Computed values

HSE06 run on ScInTeO6 (P-31c, trigonal) finished: calculated direct band gap = 3.80 eV, calculated fundamental gap including spin–orbit effects = 3.74 eV, calculated minimum direct band gap with spin-orbit coupling = 3.80 eV
r2SCAN+rVV10 run on C4H12CuN10O8 (P21/c, monoclinic) finished: hole effective mass along [010] = 7.0 m_e, mh* (24° from a*) = 20 m_e
r2SCAN+U run on MgMn2AsO4 (C2/c, monoclinic) finished: mean Mg Bader volume = 5.2 Å3, mean Mn Bader volume = 9.9 Å3, mean As Bader volume = 15.2 Å3, mean O Bader volume = 13.1 Å3
r²SCAN run on perovskite-type DyRh3B finished: imaginary part of the interband dielectric function at 0.5 eV = 18, imaginary part of the interband dielectric function at 0.75 eV = 13, imaginary part of the interband dielectric function at 1 eV = 11, imaginary part of the interband dielectric function at 1.25 eV = 17, imaginary part of the interband dielectric function at 1.5 eV = 16, imaginary part of the interband dielectric function at 2 eV = 27
r2SCAN+rVV10 run on NaInAs (C2/m) finished: dNN(In–As) = 2.69 Å, dNN(Na–As) = 2.96 Å
r2SCAN+U run on Na3UI2Br6 (C2/m, monoclinic) finished: conduction-band effective mass = 19.00 m_e
r²SCAN run on MgCrRu2 (P4/mmm, tetragonal) finished: imaginary part of the interband dielectric function at 0.5 eV = 57, imaginary part of the interband dielectric function at 0.75 eV = 31, imaginary part of the interband dielectric function at 1 eV = 29, imaginary part of the interband dielectric function at 1.25 eV = 41, imaginary part of the interband dielectric function at 1.5 eV = 49, imaginary part of the interband dielectric function at 2 eV = 37
r²SCAN run on Hg2Ta2O7 (Fd-3m, cubic) finished: number of electrons in occupied 5d states per Hg atom = 9.9, band center ε_5d − E_VBM of occupied Hg states = -4.57 eV, number of electrons in occupied 5d states per Ta atom = 2.3, band center ε_5d − E_VBM of occupied Ta states = -3.66 eV, number of electrons in occupied 2p states per O atom = 5.0, band center ε_2p − E_VBM of occupied O states = -2.23 eV
r²SCAN run on Sn(PO4)(OH) (P-1, triclinic) finished: convex hull distance ΔE_hull = 9 meV atom⁻¹, cohesive energy of the solid = 4.87 eV per atom, ρ_calc = 4.14 g/cm3, ΔEf with SOC = -1.969 eV per atom
r²SCAN run on MgNiP (P-62m, hexagonal) finished: absorption cross section per unit volume of a small sphere in water from 400 to 700 nm = 13 μm²/μm³, absorption cross section per unit volume of a small sphere in water from 700 to 1350 nm = 13 μm²/μm³
r²SCAN run on NiCu (I41/amd, tetragonal) finished: Curie temperature = 167 K, MFA critical temperature Tc = 258 K, TCW = 258 K, magnon bandwidth W = 573 meV
r2SCAN shifted to the HSE06 gap run on SrGa2SnO6 (R-3, rhombohedral) finished: n(0) = 1.78, electronic contribution to the dielectric constant = 3.15, optical constant n at 589 nm = 1.80, birefringence in the long-wavelength limit = 0.050, refractive-index anisotropy at 589 nm = 0.053, Abbe number = 45
r2SCAN+rVV10 shifted to the HSE06 gap run on Tl2ZnCl2F2 (C2/m, monoclinic) finished: direct optical absorption onset E_onset at 1 μm⁻¹ = 4.62 eV, calculated energy difference ΔE (absorption onset minus band gap) = 0.17 eV, direct optical absorption onset E_onset at 10 μm⁻¹ = 4.94 eV, absorption coefficient at 589 nm from direct transitions = 0.00 per μm, ideal solar cell efficiency η (thickness L = 0.5 μm, direct absorption) = 0.0 %
r2SCAN+U+rVV10 run on NaSnVCl6 (P-31c, trigonal) finished: formation energy = -1.47 eV per atom
r²SCAN run on Sr2Ir3PtGa4 (P-4m2, tetragonal) finished: stiffness matrix element C11 = 175 GPa, stiffness matrix element C12 = 78.7 GPa, stiffness matrix element C13 = 106 GPa, stiffness matrix element C33 = 176 GPa, stiffness matrix element C44 = 43.9 GPa, stiffness matrix element C66 = 41.4 GPa
r2SCAN+U run on ZnGa2VO6 (C2/c, monoclinic) finished: Curie temperature = 12 K, MFA critical temperature Tc = 19 K, TCW = 19 K, magnon bandwidth W = 18 meV, spin-wave stiffness coefficient = 29 meV Å², exchange stiffness parameter = 0.10 pJ/m
r²SCAN run on CoCu (R-3m, rhombohedral) finished: V/N = 11.1 Å³ per atom
r2SCAN+rVV10 run on Cs3YAc2Se6 (C2/m, monoclinic) finished: formation energy = -2.07 eV per atom
r2SCAN+rVV10 run on C15H18ClNO2 (P-1, triclinic) finished: convex hull distance ΔE_hull = 168 meV atom⁻¹, cohesive energy of the solid = 4.79 eV per atom, ρ_calc = 1.42 g/cm3
r²SCAN run on Pr2Pd2Pb (P4/mbm) finished: V/N = 24.7 Å³ per atom [experiment: volume = 23.81 Å³/atom (diffraction)]
r²SCAN run on Rh3Pt4 (Immm, orthorhombic) finished: spontaneous magnetization = 0.35 T, DOS spin polarization at EF = 20 %
r²SCAN run on V2WRh9 (P4/mmm, tetragonal) finished: absorption cross section per unit volume of a small sphere in water from 400 to 700 nm = 5.8 μm²/μm³, absorption cross section per unit volume of a small sphere in water from 700 to 1350 nm = 2.0 μm²/μm³
HSE06 run on CaMgPt2Ge2 (P-3m1, trigonal) finished: calculated bandgap = 0.00 eV
r²SCAN run on Sc2Rh5ZnB2 (P4/mbm, tetragonal) finished: real dielectric function ε1(633 nm) = 4.3, absorptive part ε2 of the complex permittivity for 633 nm light = 19